Computed values

AlSb in F$\bar{4}$3m, uniaxial strain ε = +1.5% along [110] | DFT-PBEsol | B$_{0}$: 52 GPa; vs measured: unstrained AlSb (F-43m): bulk modulus 59.2 GPa
Na5Li3Te4 in P-43m | DFT-PBEsol | B$_{0}$: 22 GPa
SrSi$_{2}$ in P6/mmm | r2SCAN+D3(BJ)-ATM | atomic volume: 22.3 Å3/atom; vs measured: SrSi2 (P4332): volume 23.04 Å³/atom (diffraction)
SnSi$_{3}$C$_{4}$ in P$\bar{4}$3m | PET-OMAD-S (machine-learned potential) | arithmetic mean of the Voigt and Reuss shear moduli: 144.6 GPa | isotropic Young's modulus in the Voigt–Reuss–Hill (VRH) scheme: 346.4 GPa | highest Gamma-point phonon wavenumber of the calculated cell: 819.8 cm-1 | ΔE$_{mix}$ vs. F$\bar{4}$3m SiC and F$\bar{4}$3m SnC: 95.21 meV atom⁻¹ | Poisson's ratio (Hill): 0.198 | Vickers hardness (empirical model): 21.83 GPa
fluorite CdF$_{2}$ in Fm$\bar{3}$m, -0.8% (001) biaxial strain | HSE06@PBE | calculated min. direct gap: 5.612 eV; vs measured: unstrained CdF2 (Fm-3m): smallest direct gap 8.4 eV
BiTlSe$_{2}$ in R$\bar{3}$m | DFT-PBEsol | calculated density: 8.238 g/cm^3 | mean distance to the closest neighbouring atom: 3.011 Å | lattice parameter along the a axis: 4.240 Å | lattice constant c: 22.19 Å | average distance from the Se site to its 6 nearest neighbors: 3.072 Å; vs measured: a = 4.24, c = 22.33 Å (rhombohedral, hexagonal axes)
3C-SiC in F$\bar{4}$3m, at 10 gigapascals | DFT-PBE | electron effective mass: 0.29 m_e; vs measured: SiC (zincblende, F-43m) at ambient pressure: electron mass 0.31 m_e
SrAl4 in I4/mmm | DFT-r2SCAN | N(E) within ~0.2 eV of E$_{F}$: 0.225 states/eV per atom
ScRbS$_{2}$ in R$\bar{3}$m | DFT-PBEsol | formation enthalpy: -1.77 eV per atom
zinc-blende SiGe in F-43m, -1.6% biaxial strain in the (001) plane | DFT (LDA) | atomic volume: 20.7 Å3/atom
fluorite-type SrCl$_{2}$ in Fm$\bar{3}$m | DFT-PBEsol | lattice parameter along the a axis: 6.902 Å | calculated density: 3.202 g/cm^3 | mean distance to the closest neighbouring atom: 2.989 Å | min. Cl–1NN distance: 2.989 Å | maximum distance from Cl to its first-shell neighbors: 2.989 Å; vs measured: a = 6.99 Å (CaF2 type), density 3.05 g/cm³ (288 to 298 K)
TiPbO$_{3}$ in P4mm, at 4 gigapascals | DFT-PBEsol (remark: doubtful) | electron effective mass: 0.70 m_e
NiCuRu$_{2}$ in P3m1 | MACE-MPA-0 (machine-learned potential) | lowest Γ-point phonon frequency excluding acoustic modes (imaginary reported as negative): 95.34 cm-1
TiRhCoAl in P4mm | WC | calculated band gap: 0.00 eV
NbTa$_{2}$B$_{6}$ in R$\bar{3}$m | WC (remark: doubtful) | N(E) within ~0.4 eV of E$_{F}$: 0.313 states/eV per atom
YC6 in Pm-3m | DFT-PBEsol | N(E) within ~0.2 eV of E$_{F}$: 0.215 states/eV per atom
B6P in R-3m, +1.2% biaxial strain in the (0001) plane | DFT-PBEsol | lowest Γ-point phonon frequency excluding acoustic modes (imaginary reported as negative): 322.3 cm-1 | average κ$_{L}$ at 300 K: 178.1 W m-1 K-1 | lattice contribution to the thermal conductivity normal to the c axis at 300 K: 185.0 W m-1 K-1 | c-axis lattice thermal conductivity at 300 K: 164.2 W m-1 K-1 | orientation-averaged phonon thermal conductivity at 300 K for isotopically pure material: 198.8 W m-1 K-1; vs measured: unstrained B6P (R-3m): thermal conductivity 0.38 W/(cm K) (polycrystal, 298 K, impure oligocrystalline sample); unstrained B6P (boron carbide type, R-3m): thermal conductivity 38 W/(m K) (polycrystal, 300 K)
zinc-blende ZnS in F$\bar{4}$3m, at 4.5 gigapascals | AM05 | atomic volume: 18.7 Å3/atom; vs measured: ZnS (F-43m) at ambient pressure: volume 19.09 Å³/atom (diffraction)
Pb$_{3}$MgS$_{4}$ in Pm$\bar{3}$m | PET-OMAD-S (machine-learned potential) | θ$_{D}$ from elastic constants: 244.9 K
LiBC in P6$_{3}$/mmc, at 6 gigapascals | DFT-r2SCAN | atomic volume: 7.2 Å3/atom
AlB2-type VB2 in P6/mmm, at 15 GPa | DFT-PBE | B$_{0}$: 343 GPa; vs measured: VB2 (P6/mmm) at ambient pressure: bulk modulus 286 GPa
magnesite (MgCO3) in R-3c, +1% biaxial strain in the (0001) plane | DFT-PBEsol | atomic volume: 9.4 Å3/atom; vs measured: unstrained MgCO3 (R-3c): volume 9.31 Å³/atom (diffraction)
B2 YZn in Pm-3m, +2% biaxial strain in the (001) plane, other dimensions held | AM05 | calculated band gap: 0.00 eV; vs measured: unstrained YZn (Pm-3m): band gap 0 eV (a metal, no gap)
YScP2O8 in I-4m2 | DFT (LDA) | directional harmonic mean hole mass ⟨1/m$_{h}$*⟩⁻¹: 2.474 m_e | arithmetic mean of the Voigt and Reuss shear moduli: 77.42 GPa | isotropic Young's modulus in the Voigt–Reuss–Hill (VRH) scheme: 202.1 GPa | highest Gamma-point phonon wavenumber of the calculated cell: 1108 cm-1 | Poisson's ratio (Hill): 0.305 | speed of sound (longitudinal, polycrystalline): 8.177 km s⁻¹